r2SCAN run on NaSb₃F₁₀ in #173 finished: V/N = 16 Å³/atom; vs measured: volume = 16.14 Å³/atom (diffraction)
HSEsol run on NaBiTe2 in I4/mcm finished: V/N = 33 Å³/atom
PBE run on RbICl in C2/m finished: V/N = 65 Å³/atom
r2SCAN run on Cs₈Cu₇Cl₁₆ in #71 finished: V/N = 34 Å³/atom